Calculated properties

crystal, space group, case, expt., functional, remark, result
bismuth indium selenide BiInSe3, -, "two-dimensional (2D) nanosheet, at an in-plane biaxial strain of -0.8%", -, HSE06+D3(BJ)-ATM, -, calculated widest gap near the Fermi level 1.754 eV; calculated gap between filled and empty levels 1.754 eV
indium aluminum phosphide InAl4P5, "R3m, no. 160", "(11-20) surface, thickness t = 5.9 Å", -, PBEsol, -, ionization energy 5.6 eV
Ag2In3, P-3m1, "(0001) surface, 11.7 Å film", -, MACE-MPA-0 (machine-learned potential), -, surface energy 0.4 J/m²
niobium monohydride, "I4/mmm, no. 139", -, -, PET-MAD-S 1.6 (machine-learned potential), -, formation energy -0.1 eV per atom
cubic double perovskite Ba2NaOsO6, -, "neutral Ba vacancy (V_Ba), supercell of 30 atoms", -, WC, -, net spin moment of the cell 0.002 μB; largest spin moment on one atom 0.001 μB
B1 lead sulphide, -, "(110) surface, thickness t = 8.5 Å", "bulk PbS (rocksalt, Fm-3m): smallest direct gap = 0.41 eV (300 K)", PBE, -, calculated smallest direct gap 1.493 eV
CaAg, Cmcm, "(001) surface, 4.6 Å film", -, PBEsol, -, work function 3.2 eV
Mg4SnGeSi2N8, "P1, no. 1", "neutral Ge-on-Si antisite defect (Ge_Si) (site 1 of 2), supercell of 32 atoms", -, PBE0@PBE, -, calculated widest gap near the Fermi level 4.822 eV; calculated gap between filled and empty levels 4.822 eV
CSi3, "R3m, no. 160", -, -, PBEsol, -, formation energy 0.3 eV per atom
AgPAsI, "Pmm2, no. 25", "(110) surface, thickness t = 8.2 Å", -, PBEsol, -, calculated band gap 0.0 eV
SnSiO4, "P2_12_12, no. 18", "(010) surface, thickness t = 9.8 Å", -, PBE0@PBE, -, electron affinity 4.4 eV
AlSb, -, "(110) film, about 9 Å thick, with N for the outermost Sb", -, PBEsol, -, mean distance to the nearest neighbour 2.156 Å; height between the outermost atoms 4.677 Å; distance from a replaced site to the nearest atom of the rest of the film 1.843 Å
YAlPAs, "Pmm2, no. 25", -, -, r2SCAN, -, lattice constant a 4.109 Å; lattice constant b 4.184 Å; lattice constant c 6.220 Å
Cs2GeCl6, Fm-3m, -, volume = 29.56 Å³/atom (diffraction), LDA, -, volume 26 Å³ per atom
In2AlPAs2, "Cm, no. 8", "(010) surface, thickness t = 6.2 Å", -, HSE06, -, ionization energy 5.6 eV
strontium hafnium niobium oxide Sr2HfNbO6, "P4/mmm, no. 123", -, -, WC, -, calculated band gap 0.0 eV
MnFeIn4O8, F-43m, -, -, LDA, not the ground state, magnetic moment 0.7 μB per atom
InGaNSb, P3m1, "(11-20) surface, 7.7 Å film", -, PBE, -, electron affinity 4.2 eV
L12 LuPd3, -, "(111) surface, thickness t = 9.3 Å", -, PET-MAD-S 1.6 (machine-learned potential), -, surface energy 1.6 J/m²
K-Mg-Bi compound KMgBi, "P4/nmm, no. 129", -, -, r2SCAN, -, volume 34 Å³ per atom
Ga3PAs2, P3m1, "(11-20) surface, 5.9 Å film", -, PBEsol, -, surface energy 0.8 J/m²
La-Pb compound La4Pb3, "I-43d, no. 220", -, a = 9.819 Å (diffraction), r2SCAN, -, lattice constant a 9.924 Å
Mg-Li-Au compound Mg3Li2Au, "P-3m1, no. 164", -, -, PBE, -, calculated band gap 0.0 eV
scandium aluminum nitride ScAlN2, "P4/mmm, no. 123", "(110) surface, thickness t = 6.4 Å", -, PBEsol, -, electron affinity 2.3 eV